DFT results

Within GW (G0W0 from LDA), tetragonal PTO (under biaxial strain of -2% in the (001) plane) is found to have a calculated band gap of 3.56 eV.
Within r2SCAN+D3(BJ), HAlO2 (Pmmn) is found to have a calculated band gap of 5.81 eV.
Within HSE03, orthorhombic magnesium silicon nitride ([010] axis strained uniaxially by -1.2%) is found to have a calculated band gap of 5.31 eV. As measured, unstrained MgSiN2 (wurtzite-type superstructure, orthorhombic, Pna21) has a band gap of 5.6 eV (powder, X-ray absorption and emission spectroscopy).
Hg3As2 (mercury(II) arsenide) (Pn-3m) was studied in HSE03, where its calculated band gap equals 0.00 eV.
galena (lead(II) sulfide) (Fm-3m) (+1.5% equibiaxial strain in (001), other strain components zero) was studied in optB86b-vdW, where its calculated band gap equals 0.49 eV. Measurements on unstrained PbS (Fm-3m) find a band gap of 0.42 eV (300 K).
Within DFT-PBEsol, MnSb (manganese antimonide) (P6_3/mmc) (P = 7.5 GPa) is found to have a calculated band gap of 0.00 eV.
Within LAK, PdCu5Sn2 (Pm) ([100] axis strained uniaxially by -0.5%) is found to have a calculated band gap of 0.00 eV.
NaMgF3 (sodium magnesium fluoride) (Pm-3m) was studied in GW (G0W0 from LDA), where its calculated band gap equals 10.55 eV.